First-principles data

Crystal; Space group; System; expt.; Theory; Remark; Computed smallest direct gap [eV]
Ge2CO2; I-4m2; -; -; PBE0@PBE; -; 3.482
CsRbSn2Cl6; P4/mmm; -; -; GGA-PBEsol; -; 0.528
rutile MgF2; P42/mnm; -1.2% biaxial strain in the (001) plane; unstrained MgF2 (P42/mnm): band gap = 12.4 eV (reflectance); GW (G0W0@LDA); -; 11.86
rock-salt strontium selenide; Fm-3m; P = 8 GPa; SrSe (Fm-3m) at ambient pressure: smallest direct gap = 4.47 eV (single crystal, optical spectra); GW (G0W0@PBE); -; 3.809
ordered SnS1.5Te0.5; C2; P = 0.5 GPa; -; PBE+D3(BJ); -; 1.450
ordered Sc0.75Ga0.25N; P4/mmm; -; -; r²SCAN; -; 0.630
ordered SnS0.5Se1.5; -; 2D sheet; -; HSE; doubtful: the cells may differ in a second way, such as a distortion that only some of them made, so their differences needn't come from the stated change; 1.671
InBAl2As4; Pm; uniaxial [100] strain of -2.4%; -; r2SCANh; -; 1.287
aktashite (Cu6Hg3As4S12); -; uniaxial [0001] strain of +3%; -; GLLB-SC; -; 1.111
potassium trisulfide; Cmc21; -1.5% isotropic strain within the (001) plane; -; HSE06@PBE; -; 2.341
ScGa2AlN4; Pm; -; -; DFT-LDA; -; 2.698
h-tungsten trioxide; P6/mmm; -; WO3 (P21/c): smallest direct gap = 3.5 eV (direct optical gap, photoelectrochemical); r2SCAN+rVV10; -; 1.730